First-principles data

crystal & space group & system & theory & remark & ω_max(Γ) [cm-1] & experiment \\
\hline
orthorhombic Zr3GeO8 & Pmmm & - & HSE06 hybrid DFT & without LO-TO splitting & 847 & - \\
monoclinic Rb2TlInBr4 & P2/m & - & GGA-PBEsol & without LO-TO splitting & 92 & - \\
trigonal Bi4Sb2S3 & P-3m1 & (0001) plane strained biaxially by +0.75% & rVV10 & without LO-TO splitting & 203 & - \\
trigonal PbCdSnS3 & P3m1 & - & HISS & without LO-TO splitting & 260 & - \\
monoclinic Cu2Sn2As3Sb & C2 & - & GGA-PBEsol & without LO-TO splitting & 255 & - \\
tetragonal Na2BaSrAs2 & P-4m2 & - & r2SCAN meta-GGA & without LO-TO splitting & 178 & - \\
orthorhombic Mg4ZnS2Se3 & Imm2 & (001) plane strained biaxially by +1.5%, remaining dimensions unchanged & GGA-PBEsol & without LO-TO splitting & 350 & - \\
WMo2S2Se4 & Cm & +2.4% uniaxial strain along [010], other dimensions held & rVV10 & without LO-TO splitting & 378 & - \\
monoclinic Na2Li2Cd2Se3S & C2 & - & GGA-PBEsol & without LO-TO splitting & 371 & - \\
L12 CrPt3 & Pm-3m & - & r2SCAN meta-GGA & without LO-TO splitting & 211 & - \\
In4Se3S & R3m & at 1 GPa & r2SCAN+D3(BJ) & without LO-TO splitting & 273 & - \\
InAsO2 & R-3m & - & DFT-LDA & without LO-TO splitting & 546 & - \\
cubic TiCr2 & Fd-3m & +1% uniaxial deformation along [111] & HSE06 hybrid DFT & without LO-TO splitting & 405 & - \\
triclinic MgIn2SeS2Te & P1 & - & GGA-PBEsol & without LO-TO splitting & 322 & - \\
tetragonal NbIrCo2 & P4/mmm & (110) plane strained biaxially by +1.6% & GGA-PBEsol & without LO-TO splitting & 230 & - \\
rhombohedral Ca2MgAl3 & R-3m & - & GGA-PBEsol & without LO-TO splitting & 353 & - \\
monoclinic PtPdSn & C2/m & - & r2SCAN meta-GGA & without LO-TO splitting & 169 & - \\
cubic tribarium silicate (Ba3SiO5) & P-43m & - & rigid-ion Morse (force field) & without LO-TO splitting & 887 & - \\
orthorhombic Sr2Bi2O7 & Imma & (010) plane strained biaxially by +0.5% & MACE-MPA-0 (machine-learned potential) & without LO-TO splitting & 633 & - \\
TaTi2W3 & P4/mmm & - & GGA-PBEsol & without LO-TO splitting & 263 & - \\
copper molybdate-III & - & - & PET-OMat-S (machine-learned potential) & not the ground state; without LO-TO splitting & 803 & - \\
monoclinic Zn3Al & C2/m & (010) plane strained biaxially by +1% & SevenNet-0 (machine-learned potential) & without LO-TO splitting & 193 & - \\
orthorhombic RhNiCu2 & Pmm2 & - & GGA-PBEsol & without LO-TO splitting & 263 & - \\
Cu3N & Pm-3m & +0.75% biaxial strain in the (001) plane & GGA-PBEsol & without LO-TO splitting & 687 & Cu3N (cubic anti-ReO3, Pm-3m): highest zone-centre phonon 629.1 cm⁻¹ (film, FTIR reflectivity and transmissivity) \\
tetragonal Cu2MgGeSe4 & I-4 & - & r2SCAN meta-GGA & without LO-TO splitting & 293 & - \\
delafossite CuInO2 & R-3m & +1.5% uniaxial strain along [11-20], other dimensions held & MACE-MPA-0 (machine-learned potential) & without LO-TO splitting & 572 & unstrained CuInO2 (3-layer polytype, R-3m): highest zone-centre phonon 678 cm⁻¹ (powder, Raman) \\
trigonal In4Al2PSb5 & P3m1 & in the unit cell of Ga4Al2PSb5 & GGA-PBEsol & without LO-TO splitting & 357 & - \\
rhombohedral potassium lanthanum sulfide (KLaS2) & R-3m & uniaxially strained by +3% along [1-100], zero transverse strain & r2SCAN meta-GGA & without LO-TO splitting & 236 & - \\
tetragonal NbMoN & P4/nmm & (001) plane strained biaxially by +1% & HSE06 hybrid DFT & without LO-TO splitting & 614 & - \\
tetragonal NaCuMgSnSe4 & I-4 & - & GGA-PBEsol & without LO-TO splitting & 283 & - \\
α-magnesium chloride & - & - & PBEsol+D3(BJ) & without LO-TO splitting & 354 & - \\
rhombohedral Mg3Nb2O8 & R-3m & - & GGA-PBEsol & without LO-TO splitting & 850 & - \\